First-principles data

CoNi2B3 [No. 63] | r2SCAN meta-GGA | shear modulus: 136.6 GPa | Young modulus: 354 GPa
CeNiB4 [Cmmm] | r2SCAN meta-GGA | E_form: -0.49 eV per atom
2H-CuFeO2 [No. 194] | r²SCAN+U | net spin moment: 0.00 μB/atom; vs expt.: CuFeO2 (delafossite, rhombohedral, R-3m): saturation moment per atom = 1.25 μB (powder, in a saturating field, 8 K, pulsed-field magnetization)
CsTaBr2Cl4 [No. 15] | r²SCAN+rVV10 | calculated density: 4.27 g/cm^3 | energy relative to the most stable decomposition products: 5 meV per atom | E_coh: 3.90 eV per atom
NbFe3Co4 [Im-3m] | r2SCAN meta-GGA | calculated density: 8.44 g/cm^3 | energy relative to the most stable decomposition products: 136 meV per atom | E_coh: 4.98 eV per atom | density of states at the Fermi level: 0.78 per eV per atom
In2W3O12 [R3] | DFT (PBE) | calculated density: 4.45 g/cm^3 | energy relative to the most stable decomposition products: 42 meV per atom | E_coh: 5.93 eV per atom
Li2Mg(CO3)2 [No. 12] | HSE06 hybrid DFT | calculated band gap: 6.81 eV
KPd2SiTe4 [No. 121] | r2SCAN meta-GGA | average volume per atom: 28.5 Å^3/atom
TaO2Cl [No. 11] | r²SCAN+rVV10 | net spin moment: 0.00 μB/atom
Lu7Pt2S2 [Imm2] | DFT (PBE) | E_form: -1.15 eV per atom
BaSr(CO3)2 [R3m] | r²SCAN+rVV10 | calculated density: 4.21 g/cm^3 | energy relative to the most stable decomposition products: 33 meV per atom | E_coh: 6.14 eV per atom
Hg4MnSe5 [R3m] | r²SCAN+rVV10 | calculated band gap: 0.00 eV
CsScS2 [No. 166] | DFT (PBE) | net spin moment: 0.00 μB/atom
VNBr2 [No. 59] | r²SCAN+rVV10 | largest local moment: 1.77 μB | volume magnetization μ_0M: 0.00 T | lowest energy among non-FM spin configurations, referenced to FM: -166 meV per magnetic atom
Na3AlTi2O6 [No. 12] | r2SCAN meta-GGA (remark: the magnetic order is undecided) | largest local moment: 0.67 μB | volume magnetization μ_0M: 0.19 T | lowest energy among non-FM spin configurations, referenced to FM: 2 meV per magnetic atom
CsMnFeS3 [No. 20] | DFT (PBE) | net spin moment: 0.00 μB/atom
BaInSn [No. 194] | r2SCAN meta-GGA | K_0: 34 GPa
MoNCl3 [No. 2] | r²SCAN+rVV10 | E_form: -0.90 eV per atom
CoPtH2 [No. 166] | r2SCAN meta-GGA | calculated density: 12.59 g/cm^3 | energy relative to the most stable decomposition products: 97 meV per atom | E_coh: 3.74 eV per atom | density of states at the Fermi level: 0.19 per eV per atom
Al2SiO2N2 [No. 6] | r2SCAN meta-GGA | calculated density: 3.08 g/cm^3 | E_coh: 6.11 eV per atom; vs expt.: Al2SiO2N2 (β, P63/m): density = 3.046 g/cm³ (calculated from lattice parameters)
NaZn4Sb3 [No. 194] | r2SCAN meta-GGA | E_form: -0.19 eV per atom
Li13Cr5O18 [No. 5] | r²SCAN+U+rVV10 | largest local moment: 1.68 μB | volume magnetization μ_0M: 0.00 T | lowest energy among non-FM spin configurations, referenced to FM: -6 meV per magnetic atom
szomolnokite (FeSO4·H2O) [C2/c] | r2SCAN meta-GGA | calculated density: 3.09 g/cm^3 | energy relative to the most stable decomposition products: 4 meV per atom | E_coh: 4.30 eV per atom; vs expt.: density = 2.97 g/cm³ (szomolnokite, 298 K)
Mn2Hg15S3 [No. 187] | DFT (PBEsol) | E_form: -0.15 eV per atom
Mg2NbN3 [No. 63] | r2SCAN meta-GGA | average volume per atom: 12.2 Å^3/atom
FeAuF4 [C2/m] | PBE+U | average volume per atom: 18.2 Å^3/atom
Rb2LiCuBr4 [No. 70] | DFT (PBE) | E_form: -1.33 eV per atom
NaLuO2 [R-3m] | G0W0 with the Bethe-Salpeter equation (from r²SCAN) | calculated optical band gap (G0W0-BSE): 5.92 eV | energy of the lowest-lying direct excitonic state at the G₀W₀+BSE level: 5.92 eV | calculated binding energy of the exciton associated with the optical gap: 0.53 eV
Ba2PdTeO6 [Fm-3m] | r2SCAN meta-GGA | net spin moment: 0.00 μB/atom
CsAgAu2S2 [No. 63] | r²SCAN+rVV10 | average volume per atom: 28.8 Å^3/atom
BaCu4S3 [No. 123] | r2SCAN meta-GGA | calculated density: 5.87 g/cm^3 | E_coh: 4.05 eV per atom
KB5O7(OH)2·H2O [No. 14] | DD-r²SCANH | calculated band gap: 10.85 eV